{"formula": "La2ScTi", "sg": "Pmm2", "xc": "DFT (PBE)", "DOS near EF (about ±0.2 eV) [states/eV per atom]": 1.519, "mean carrier speed at the Fermi energy [10⁵ m/s]": 1.701}
{"formula": "copper sulfide CuS₂", "sg": "Pnnm, orthorhombic", "case": "+1.5% strain applied along the [100] axis", "xc": "DFT (PBE)", "DOS near EF (about ±0.2 eV) [states/eV per atom]": 0.448, "ΔE vs. the undeformed cell [meV per atom]": 1.018, "longitudinal stress in uniaxial tension (+) or compression (−) [GPa]": 1.398}
{"formula": "intermetallic WMoIrAg", "sg": "Pmm2, orthorhombic", "xc": "DFT (PBE)", "DOS near EF (about ±0.2 eV) [states/eV per atom]": 0.671, "mean carrier speed at the Fermi energy [10⁵ m/s]": 4.004}
{"formula": "AuSbSe₂", "sg": "P4mm, tetragonal", "xc": "DFT (LDA)", "remark": "doubtful", "DOS near EF (about ±0.2 eV) [states/eV per atom]": 0.276}
{"formula": "FeVS₂Se₂", "sg": "P6̄m2, hexagonal", "xc": "DFT (LDA)", "DOS near EF (about ±0.2 eV) [states/eV per atom]": 0.776, "spin polarization near the Fermi level [%]": -5.63, "maximum local spin moment [μB]": 1.687}
{"formula": "zirconium hydride ZrH₂", "sg": "Fm3̄m, cubic", "case": "cell parameters taken from TiH₂", "xc": "DFT (PBEsol)", "DOS near EF (about ±0.2 eV) [states/eV per atom]": 0.360, "mean carrier speed at the Fermi energy [10⁵ m/s]": 3.141, "elastic stiffness coefficient c11 [GPa]": 232.9, "elastic stiffness coefficient c12 [GPa]": 411.4, "elastic stiffness coefficient c44 [GPa]": -85.96}
{"formula": "strontium manganese arsenide SrMn₂As₂", "sg": "P3̄m1, trigonal", "case": "+2% biaxial strain in (0001), no Poisson relaxation", "xc": "DFT (LDA)", "remark": "not the ground state", "DOS near EF (about ±0.2 eV) [states/eV per atom]": 0.847, "spin polarization near the Fermi level [%]": -10.25, "maximum local spin moment [μB]": 2.309, "experiment": "unstrained SrMn2As2 (trigonal CaAl2Si2-type, P-3m1): ordered moment 3.6 μB (for Mn, neutron diffraction)"}
{"formula": "intermetallic LaPd₅", "sg": "P6/mmm, hexagonal", "case": "+3% biaxial strain in (0001), no Poisson relaxation", "xc": "SCAN", "DOS near EF (about ±0.2 eV) [states/eV per atom]": 0.838, "ΔE vs. the undeformed cell [meV per atom]": 29.79, "direction-averaged in-plane stress σip (positive for tension) [GPa]": 8.000}
{"formula": "HfTiN2", "sg": "P-6m2", "xc": "rSCAN", "DOS near EF (about ±0.2 eV) [states/eV per atom]": 0.263}
{"formula": "ruthenium cobalt nickel silicide RuCoNiSi₆", "sg": "I4mm, tetragonal", "case": "pressurized to 6 GPa", "xc": "DFT (PBE)", "DOS near EF (about ±0.2 eV) [states/eV per atom]": 0.348}
{"formula": "SiSn", "sg": "Cm", "xc": "RPBE", "remark": "doubtful", "DOS near EF (about ±0.2 eV) [states/eV per atom]": 0.066}
{"formula": "bcc Mo", "xc": "SCAN", "remark": "doubtful", "DOS near EF (about ±0.2 eV) [states/eV per atom]": 0.558}
{"formula": "ordered Hf₀.₇₅Ti₀.₂₅B", "sg": "Cmmm, orthorhombic", "case": "pressurized to 9 GPa", "xc": "DFT (r2SCAN)", "DOS near EF (about ±0.2 eV) [states/eV per atom]": 0.472}
{"formula": "cesium palladium gold fluoride Cs₂PdAuF₆", "sg": "Fm3̄m, cubic", "xc": "DFT (PBE)", "DOS near EF (about ±0.2 eV) [states/eV per atom]": 0.312}
{"formula": "In₂Al₂PAs₃", "sg": "R3m, rhombohedral", "case": "(112̄0) in-plane biaxial strain of -1.6%", "xc": "DFT (PBEsol)", "DOS near EF (about ±0.2 eV) [states/eV per atom]": 0.433, "ΔE vs. the undeformed cell [meV per atom]": 3.605, "direction-averaged in-plane stress σip (positive for tension) [GPa]": -1.808}
{"formula": "intermetallic LuCoGa₅", "sg": "P4/mmm, tetragonal", "case": "-1% strain applied along the [001] axis", "xc": "DFT (r2SCAN)", "DOS near EF (about ±0.2 eV) [states/eV per atom]": 0.254, "ΔE vs. the undeformed cell [meV per atom]": 0.850, "longitudinal stress in uniaxial tension (+) or compression (−) [GPa]": -1.655}
{"formula": "NbOTe", "sg": "Cmmm, orthorhombic", "xc": "DFT (PBE)", "DOS near EF (about ±0.2 eV) [states/eV per atom]": 0.708}
{"formula": "BaSrMgReO6", "sg": "F-43m", "case": "+1.5% uniaxial strain along [001]", "xc": "DFT (r2SCAN)", "DOS near EF (about ±0.2 eV) [states/eV per atom]": 0.358, "spin polarization near the Fermi level [%]": 99.45, "maximum local spin moment [μB]": 0.817}
{"formula": "vanadium tantalum selenide VTaSe₄", "sg": "P6̄m2, hexagonal", "case": "+1.6% biaxial strain in (0001), no Poisson relaxation", "xc": "PBE+D3(BJ)", "DOS near EF (about ±0.2 eV) [states/eV per atom]": 0.638, "spin polarization near the Fermi level [%]": -23.61, "maximum local spin moment [μB]": 0.882, "ΔE vs. the undeformed cell [meV per atom]": 5.954, "direction-averaged in-plane stress σip (positive for tension) [GPa]": 3.130}
{"formula": "magnesium bismuth bromide Mg₂BiBr", "sg": "R3̄m, rhombohedral", "xc": "DFT (PBEsol)", "DOS near EF (about ±0.2 eV) [states/eV per atom]": 0.138}
{"formula": "strontium titanium niobium oxide Sr₂TiNbO₆", "sg": "P4/mmm, tetragonal", "case": "cell parameters taken from Sr₂ZrNbO₆", "xc": "DFT (r2SCAN)", "DOS near EF (about ±0.2 eV) [states/eV per atom]": 0.237}
{"formula": "intermetallic Fe₆CoPdNi₂", "sg": "P4mm, tetragonal", "case": "+3% strain applied along the [100] axis", "xc": "DFT (PBEsol)", "DOS near EF (about ±0.2 eV) [states/eV per atom]": 0.997, "spin polarization near the Fermi level [%]": -53.42, "maximum local spin moment [μB]": 2.818, "ΔE vs. the undeformed cell [meV per atom]": 2.647, "longitudinal stress in uniaxial tension (+) or compression (−) [GPa]": 1.946}
{"formula": "nickel selenide NiSe", "sg": "P6₃mc, hexagonal", "xc": "DFT (PBEsol)", "DOS near EF (about ±0.2 eV) [states/eV per atom]": 0.996, "mean carrier speed at the Fermi energy [10⁵ m/s]": 3.638}
{"formula": "hafnium tungsten carbide Hf₄WC₅", "sg": "R3̄m, rhombohedral", "case": "+2.4% strain applied along the [0001] axis", "xc": "DFT (PBEsol)", "DOS near EF (about ±0.2 eV) [states/eV per atom]": 0.189, "ΔE vs. the undeformed cell [meV per atom]": 9.313, "longitudinal stress in uniaxial tension (+) or compression (−) [GPa]": 10.79}